Experimentally, FRb (Fm-3m) has a volume of 22.43 Å³/atom (diffraction). Within PBEsol+D3, rock-salt FRb is found to have a volume of 21.5 Å³ per atom.
tetragonal Cd2Te3Zn (space group I-4m2, no. 119) was studied in LDA, where its volume equals 30.6 Å³ per atom.
rhombohedral CCdS3 (space group R-3c, no. 167) was studied in r²SCAN, where its volume equals 20.2 Å³ per atom.
Measurements on ScSe (Fm-3m) find a volume of 20.09 Å³/atom (diffraction). Within GGA-PBEsol, rock-salt ScSe is found to have a volume of 19.6 Å³ per atom.
When unstrained LiI (Fm-3m) is measured, the volume is 27.00 Å³/atom (diffraction). LiI (space group Fm-3m) (+1.5% biaxial strain in the (001) plane) was studied in PBE+D3, where its volume equals 27.0 Å³ per atom.
Measurements on Sb (R-3m) find a volume of 29.96 Å³/atom (4 K, diffraction). Within GGA-PBEsol, gray antimony (Sb) is found to have a volume of 29.8 Å³ per atom.
Within GGA-PBEsol, tetragonal AgCuIrRu (space group P4mm, no. 99) is found to have a volume of 13.9 Å³ per atom.
rhombohedral InNaO2 (space group R-3m, no. 166) was studied in LDA, where its volume equals 11.9 Å³ per atom.
hexagonal N3Ta2V (space group P-62m, no. 189) was studied in GGA-PBEsol, where its volume equals 10.7 Å³ per atom.
trigonal IrRu (space group P-3m1, no. 164) was studied in MACE-MPA-0 (machine-learned potential), where its volume equals 14.1 Å³ per atom.
As measured, IK (Fm-3m) has a volume of 44.09 Å³/atom (diffraction). Within GGA-PBEsol, B1 IK is found to have a volume of 43.1 Å³ per atom.
Experimentally, unstrained H2CdO2 (Cm) has a volume of 9.85 Å³/atom (diffraction). H2CdO2 (space group P-3m1) (+1% biaxial strain in the (0001) plane) was studied in PET-OMAD-S+D3(BJ) (machine-learned potential), where its volume equals 9.5 Å³ per atom.
Within LDA, tetragonal As2CaRu2 (space group I4/mmm, no. 139) is found to have a volume of 17.3 Å³ per atom.
As measured, CuSe2 (Pnnm) has a volume of 20.40 Å³/atom (diffraction). Within LDA, orthorhombic CuSe2 (space group Pnnm, no. 58) is found to have a volume of 18.3 Å³ per atom.
In experiments on CSi (F-43m), the volume is 10.35 Å³/atom (diffraction). Within MEAM (force field), zinc-blende CSi is found to have a volume of 10.4 Å³ per atom.
Experimentally, LaS (Fm-3m) has a volume of 25.08 Å³/atom (diffraction). Within PET-OMAD-S (machine-learned potential), rock-salt LaS (space group Fm-3m, no. 225) is found to have a volume of 24.7 Å³ per atom.
Within GGA-PBE, tetragonal GaIn2PSb2 (space group I-4m2, no. 119) is found to have a volume of 30.8 Å³ per atom.
trigonal Cu2Pt (space group P-3m1, no. 164) was studied in GGA-PBEsol, where its volume equals 12.8 Å³ per atom.
In the lab, unstrained O2Sn (P42/mnm) shows a volume of 11.97 Å³/atom (diffraction). Within GGA-PBEsol, tetragonal rutile O2Sn (biaxially strained by -0.8% in the (001) plane) is found to have a volume of 12.1 Å³ per atom.
rhombohedral InN2Sc (space group R3m, no. 160) (biaxially strained by -0.8% in the (0001) plane) was studied in MACE-MPA-0+D3(BJ) (machine-learned potential), where its volume equals 14.9 Å³ per atom.
In experiments on AlGeLi (F-43m), the volume is 17.81 Å³/atom (293 K, diffraction). half-Heusler AlGeLi was studied in LDA, where its volume equals 17.2 Å³ per atom.
Within PET-OMAD-S (machine-learned potential), Al4As3N (space group P-43m) is found to have a volume of 19.0 Å³ per atom.
Within SevenNet-l3i5+D3(BJ) (machine-learned potential), GaSb-I (ε_[001] = +2%, uniaxial) is found to have a volume of 27.6 Å³ per atom.
cubic Cl7ILi8 (space group Fm-3m, no. 225) was studied in SevenNet-0 (machine-learned potential), where its volume equals 18.1 Å³ per atom.
As measured, Na2S (Fm-3m) has a volume of 23.39 Å³/atom (diffraction). antifluorite Na2S (space group Fm-3m, no. 225) was studied in r²SCAN, where its volume equals 23.1 Å³ per atom.
Experimentally, unstrained F2Mg (P42/mnm) has a volume of 10.88 Å³/atom (diffraction). rutile F2Mg (ε_[001] = -2%, uniaxial) was studied in GGA-PBEsol, where its volume equals 10.9 Å³ per atom.
Within SCAN, HfSiC2 (space group R3m) is found to have a volume of 13.0 Å³ per atom.
cubic Mg3O4Zn (space group Pm-3m, no. 221) (biaxially strained by -3% in the (001) plane) was studied in r²SCAN, where its volume equals 9.0 Å³ per atom.
B2 CoAl (space group Pm-3m) was studied in GGA-PBEsol, where its volume equals 11.2 Å³ per atom.
In experiments on LiNZn (F-43m), the volume is 9.67 Å³/atom (diffraction). Within LDA, Nowotny–Juza LiNZn is found to have a volume of 9.2 Å³ per atom.
Within GGA-PBEsol, tetragonal Ga3P2Sb (space group I-4m2, no. 119) is found to have a volume of 22.7 Å³ per atom.
As measured, Al (Fm-3m) has a volume of 16.41 Å³/atom (diffraction). Within GGA-PBEsol, cubic Al (space group Fm-3m, no. 225) is found to have a volume of 16.2 Å³ per atom.